## SnGeO<sub>2</sub> (space group P4mm)
DFT-LDA results
calculated energy gap: 0.39 eV

## TaNbN (space group Cm), +1.5% biaxial strain in the (001) plane
DFT (PBEsol) results
calculated energy gap: 0.00 eV

## HfGe<sub>2</sub>SiO<sub>8</sub> (space group C222), at the lattice parameters of HfGe<sub>2</sub>TiO<sub>8</sub>
DFT (PBE) results
calculated energy gap: 2.18 eV

## Zr<sub>4</sub>CN<sub>3</sub> (space group Pmmm), at 3 GPa
DFT (PBEsol) results
calculated energy gap: 0.00 eV

## rock salt RbCl (space group Fm-3m)
HSE06@PBE results
calculated energy gap: 6.24 eV
measured: band gap 8.2 eV (NaCl type)

## HfGe<sub>2</sub>Si<sub>3</sub>N<sub>8</sub> (space group Pm), (100)-plane biaxial strain: +0.8%
DFT (PBEsol) results
calculated energy gap: 2.65 eV

## Cs<sub>2</sub>Pb<sub>2</sub>Cl<sub>5</sub>Br (space group Cmmm)
HSE06@PBE results
calculated energy gap: 2.55 eV

## HfZr<sub>3</sub>O<sub>8</sub> (space group I-42m)
PBE0@PBE results
calculated energy gap: 6.90 eV

## In<sub>3</sub>GaS<sub>4</sub>, 2D sheet, biaxial in-plane strain ε = +0.5%
HSE03 results
calculated energy gap: 2.60 eV

## ScGe<sub>2</sub>SbTe<sub>5</sub> (space group P3m1), (0001) biaxial strain, ε<sub>∥</sub> = -3%, ε<sub>⊥</sub> = 0
rev-vdW-DF2 results
remark: doubtful: the gap is so narrow that the bands may be crossed or inverted
calculated energy gap: 0.14 eV

## InGa<sub>2</sub>Al<sub>3</sub>N<sub>6</sub> (space group P3m1), -3% [0001] uniaxial strain
PBE0@PBE results
calculated energy gap: 3.31 eV

## chalcopyrite LiInTe2 (space group I-42d), +3% biaxial strain in the (001) plane
DFT (PBEsol) results
calculated energy gap: 1.37 eV
measured: unstrained LiInTe2 (tetragonal, I-42d): band gap 1.5 eV (direct)

## InGaS<sub>3</sub> (space group R3c)
GW (G0W0@PBEsol) results
calculated energy gap: 0.92 eV
measured: InGaS3 (P61): band gap 2.73 eV (imaging spectroscopic ellipsometry)

## 2H-AgNiO<sub>2</sub> (space group P6<sub>3</sub>/mmc)
r2SCAN meta-GGA results
calculated energy gap: 0.00 eV

## NaCoF<sub>4</sub> (space group Cmmm), (001) biaxial strain, ε<sub>∥</sub> = -1.5%, ε<sub>⊥</sub> = 0
DFT (PBE) results
calculated energy gap: 0.76 eV

## Pb<sub>5</sub>S<sub>3</sub>Se<sub>2</sub> (space group R-3m), (0001)-plane biaxial strain: +4.5%
PW91 results
calculated energy gap: 0.00 eV